At the r²SCAN level, a (110) slab of Zr4VCN4 (No. 107) (6.8 Å film) shows a net moment of 0.14 μB per atom.
According to r²SCAN, Ru4Co3Ir5 (No. 5) has a net moment of 0.37 μB per atom.
At the r²SCAN level, a (10-10) slab of Co4Pd (No. 164) (8.8 Å film) shows a net moment of 1.57 μB per atom.
According to HSE06, KOsF6 (R-3m) has a net moment of 0.38 μB per atom.
According to PBEsol, a (11-20) slab of AgMnSe2 (No. 160) (7.3 Å film) (remark: not the ground state) has a net moment of 1.00 μB per atom.
According to HSE06, Mn5Ga6 (No. 71) has a net moment of 1.65 μB per atom.
At the optB86b-vdW+SOC level, a (11-20) slab of U2AsN2 (No. 164) (5.7 Å film) (remark: doubtful: the cells may be in different spin or electronic states, so their differences needn't come from the stated change) shows a net moment of 0.39 μB per atom.
According to LDA+SOC, the (110) surface of Fe2Co (I4/mmm) (4.0 Å film) has a net moment of 2.37 μB per atom.
At the vdW-DF-C09 level, NaLiMnIBr3 (No. 1) shows a net moment of 0.71 μB per atom.
At the r²SCAN level, a (100) slab of Zr2TiGa2 (No. 127) (10.5 Å film) shows a net moment of 0.49 μB per atom.
According to PBEsol, a (100) slab of CoPt3Ni2 (No. 12) (19.4 Å film) has a net moment of 0.73 μB per atom.
At the r2SCAN+rVV10 level, the (110) surface of LaTa2Fe3 (P4/mmm) (4.3 Å film) shows a net moment of 0.55 μB per atom.
At the HSE06 level, a (100) slab of Cd4FeOSe4 (No. 82) (9.1 Å film) shows a net moment of 0.40 μB per atom.
At the MS0 level, a (001)-oriented slab of NiAu (about 14 Å thick, with Ag for the outermost Au) shows a net moment of 0.35 μB per atom.
According to HSE06, EuAuZn2Ge (Fmm2) has a net moment of 1.41 μB per atom.
At the r²SCAN level, a (11-20) slab of Ti4Co3Pd (No. 166) (6.3 Å film) (remark: doubtful) shows a net moment of 0.06 μB per atom.
According to r²SCAN, a (100) slab of PbFCl-type cerium(III) oxychloride (No. 129) (4.0 Å film) has a net moment of 0.33 μB per atom.
According to PBEsol, a (100)-oriented slab of SrMg2Ir2 (about 11 Å thick (on the ordered crystal's own axes), with Co for the outermost Ir) has a net moment of 0.22 μB per atom.
At the r²SCAN level, NiCo4 (No. 139) shows a net moment of 1.59 μB per atom.
At the BEEF-vdW level, Ti5Co3Al2 (P4/mmm) shows a net moment of 0.28 μB per atom.
At the HSE06 level, BaIrGeO6 (P312) (remark: not the ground state) shows a net moment of 0.33 μB per atom.
At the HSE06 level, SrEuAu2Zn4Ge2 (No. 38) shows a net moment of 0.71 μB per atom.
At the optPBE-vdW level, ScTi4In5 (No. 123) (remark: doubtful) shows a net moment of 0.05 μB per atom.
According to LDA, CsK3NiO4 (No. 8) has a net moment of 0.22 μB per atom.
At the r²SCAN level, a (10-11) slab of Mn3Ga4 (No. 166) (10.6 Å film) shows a net moment of 1.46 μB per atom.
According to v2-sregTM, BaEr2NiO5 (No. 71) has a net moment of 0.87 μB per atom.
In experiments on EuCd2Sb2 (P-3m1), the saturation moment per atom is 1.39 μB (trigonal layered, CaAl2Si2 type, single crystal, 1.8 K, SQUID magnetization). According to MS-B86bl, EuCd2Sb2 (P-3m1) has a net moment of 1.40 μB per atom.
At the HSE03 level, a (10-11)-oriented slab of Zr3O2 (about 12 Å thick, with Ti for the outermost Zr) shows a net moment of 0.08 μB per atom.
According to PBEsol, a (10-10) slab of CoPt (No. 164) (4.6 Å film) (remark: doubtful: the cells may differ in a second way, such as a distortion that only some of them made, so their differences needn't come from the stated change) has a net moment of 1.07 μB per atom.
According to r2SCAN+rVV10, the (001) surface of MnSe2O5 (C2/c) (12.7 Å film) has a net moment of 0.62 μB per atom.
At the WC level, a (100) slab of LaCo2AsN (No. 63) (5.6 Å film) shows a net moment of 0.09 μB per atom.
At the r²SCAN level, a (010) slab of MnIr2Ni6 (No. 2) (8.5 Å film) (remark: not the ground state) shows a net moment of 1.11 μB per atom.